{"formula": "PbSi5N8", "sg": "R-3m", "case": "+4.5% biaxial strain in the (0001) plane", "xc": "r2SCAN meta-GGA", "volume [Å^3/atom]": 10.1}
{"formula": "alpha-Sn", "xc": "DFT (PBE)", "volume [Å^3/atom]": 36.8, "experiment": "volume 34.19 Å³/atom (diffraction)"}